First-principles data

| formula | space group | case | functional | calculated band gap Eg [eV] | measured |
|---|---|---|---|---|---|
| ZnPbSeTe | P3m1, No. 156 | at the lattice parameters of CdZnSeTe | HSE06 | 0.71 | - |
| gallium aluminum nitride (GaAl₃N₄) | R3m, No. 160 | at p = 12 GPa | HSE06 | 4.18 | Al0.75Ga0.25N (alloy, wurtzite, P63mc): band gap = 5.25 eV (film, 300 K, deep-UV photoluminescence) |
| potassium cadmium zinc fluoride (K₂CdZnF₆) | Fm-3m, No. 225 | - | evGW0@r2SCAN | 7.54 | - |
| tantalum niobium tungsten carbide (TaNbW₂C₂) | Pm, No. 6 | - | r2SCAN+rVV10 | 0.00 | - |
| yavapaiite-type BaGeP2O8 | C2/m | - | WC | 4.59 | - |
| Rb₂SeCl₄IBr | I4mm, No. 107 | - | PBEsol+D3(BJ)-ATM | 1.51 | - |
| lead cadmium telluride (PbCd₂Te₃) | Cc, No. 9 | - | HSE06 | 1.90 | - |
| TaSnAsO₆ | P312, No. 149 | - | LDA+U | 1.54 | - |
| SiBiTe3 | P-31m | - | HSE06+D3 | 1.31 | SiBiTe3 (R-3): band gap = 0.25 eV (infrared absorption edge) |
| HfTiSe4 | C2/m | on the lattice of HfSnSe4 | OFR2 | 0.22 | - |
| Sn₂OFI | Cmme, No. 67 | - | HSE06 | 2.25 | - |
| silver aluminum sulfide (AgAlS₂) | P3m1, No. 156 | under biaxial strain of +1% in the (10-10) plane, other dimensions fixed | LDA | 1.45 | AgAlS2 (I-42d): band gap = 3.19 eV (the energy of the direct band-edge exciton, at 300 K, by thermoreflectance spectroscopy, on a single crystal) |